DFT results

DFT-r2SCAN predicts that O8Ti3Zn2 in R-3m has a calculated band gap of 2.37 eV.
PBE0@PBE gives the (110) surface of beta-Y2Si2O7 in C2/m (10.7 Å film) a calculated band gap of 6.71 eV.
HSE06@PBE gives Mg2TeS in P4/mmm a calculated band gap of 1.75 eV.
PBE+D3(BJ) gives orthorhombic N2SiZn (100) (7.9 Å film) a calculated band gap of 2.01 eV.
DFT-r2SCAN predicts that hcp Pb (0001) (14.6 Å film) has a calculated band gap of 0.00 eV. Experiment gives bulk Pb (Fm-3m) a band gap of 0 eV (a metal, no gap).
DFT-PBE predicts that C3GeSi3Sn (11-20) in P3m1 (6.7 Å film) has a calculated band gap of 0.37 eV.
GW (G0W0@PBE) gives F6Rb2Zr in P-3m1 a calculated band gap of 10.97 eV.
HSE03 gives MoO8W3 in Imm2 a calculated band gap of 1.16 eV.